Computed values

DFT (r2SCAN) run on ordered CaSnAs0.5P0.5 (P4mm), (110) facet, 5.9-Å-thick slab (remark: doubtful) finished: density of states within about 0.2 eV of the Fermi energy = 0.384 states/eV per atom
HSE12s run on ordered AlP0.8Sb0.2 (Cm), (010) facet, 5.9-Å-thick slab finished: calculated band gap = 0.88 eV
hybrid DFT (HSE06) run on TiWPt2Al4 (Pmm2), neutral Al vacancy (site 2 of 4), 32-atom cell finished: density of states within about 0.4 eV of the Fermi energy = 0.415 states/eV per atom
DFT-PBEsol run on Mg8In6AlCd (I4/mmm) finished: E_f = -0.10 eV/atom
r2SCAN+D3(BJ) run on LuF3 (Pm-3m), neutral F interstitial, 32-atom cell finished: total magnetization of the cell = 1 Bohr magnetons, highest spin magnetic moment among all atomic sites = 0.485 Bohr magnetons
PET-OMAD-S (machine-learned potential) run on Bi2 Ge2 Se5 (Cm) finished: E_f = -0.28 eV/atom
r2SCAN+rVV10 run on Cr1 O4 W1 (Cmmm), molybdenum-on-tungsten substitution (Mo(W)), 1 out of 4 (remark: not the ground state) finished: highest spin magnetic moment among all atomic sites = 2.618 Bohr magnetons
DFT-PBEsol run on tungsten diarsenide (C2/m), rhenium-on-tungsten substitution (Re(W)), 1 out of 12 finished: density of states within about 0.4 eV of the Fermi energy = 0.388 states/eV per atom
DFT-PBEsol run on Cl1 F3 K2 Pd1 (Amm2), copper-on-palladium substitution (Cu(Pd)), 1 out of 4 finished: calculated HOMO-LUMO energy gap ΔE_HL = 0.933 eV
SOGGA run on Al2 Co3 Ga2 (R-3m), (0001) facet, 19.2-Å-thick slab finished: calculated band gap = 0.00 eV
DFT (r2SCAN) run on Bi2 Br1 O4 Yb1 (P4/mmm) finished: cell length a = 3.875 angstrom, c = 9.184 angstrom [expt.: a = 3.849, c = 9.13 Å (powder X-ray diffraction)]
DFT-PBEsol run on Co2 Cu1 Sc4 (R-3m), (0001) facet, 7.0-Å-thick slab finished: density of states within about 0.2 eV of the Fermi energy = 0.942 states/eV per atom
DFT (r2SCAN) run on Al1 In1 Te3 (Cc), (010) facet, 6.4-Å-thick slab finished: E_vac − E_CBM = 4.25 eV
DFT (r2SCAN) run on Ti5Ge (Cmmm), (100) surface, 7.8 Å film finished: density of states within about 0.2 eV of the Fermi energy = 1.151 states/eV per atom
DFT-PBEsol run on Br6 Pb1 Rb1 Tl1 (P312), (11-20) facet, 7.5-Å-thick slab finished: ionisation energy = 6.66 eV
r2SCAN+D3(BJ) run on bismuth diselenide (C2/m) finished: atomic volume = 27.8 Å³ per atom
MACE-MPA-0 (machine-learned potential) run on As2 Mg1 Sn2 (R-3m) finished: modulus of rigidity (Hill average) = 19.92 GPa, Young's modulus (Voigt–Reuss–Hill average) = 51.35 GPa, C11 = 74.89 GPa, C12 = 25.30 GPa, C13 = 28.97 GPa, C33 = 52.00 GPa
DFT (r2SCAN) run on MnFeAs (F-43m) (remark: doubtful) finished: calculated band gap = 0.00 eV
DFT (r2SCAN) run on Cl1 Sb1 Sr4 Te2 (I4/mmm), (100) facet, 6.5-Å-thick slab finished: surface energy per unit area = 0.33 J m⁻²
DFT (r2SCAN) run on Ag1 Au2 Cu1 In1 (R3m), (11-20) facet, 5.9-Å-thick slab finished: surface energy per unit area = 0.71 J m⁻²
vdW-DF-cx run on Ba2 Mn1 O4 (I4/mmm), (001) facet, 13.1-Å-thick slab (remark: not the ground state) finished: workfunction = 2.04 eV
DFT (r2SCAN) run on B2 C1 Pt2 Th1 (I4/mmm) finished: density of states within about 0.2 eV of the Fermi energy = 0.421 states/eV per atom
DFT (r2SCAN) run on Ca4Bi2O (I4/mmm), neutral Ca vacancy (10-fold site), 35-atom cell (remark: doubtful: a label or description may not fit the structure that was computed) finished: average outward displacement of the defect's nearest neighbors = 0.352 angstrom
hybrid DFT (HSE06) run on USiS (P4/nmm), neutral H interstitial, 24-atom cell finished: density of states within about 0.4 eV of the Fermi energy = 0.286 states/eV per atom, spin polarization around the Fermi energy = 25.76 %, total magnetization of the cell = 16.52 Bohr magnetons, highest spin magnetic moment among all atomic sites = 1.833 Bohr magnetons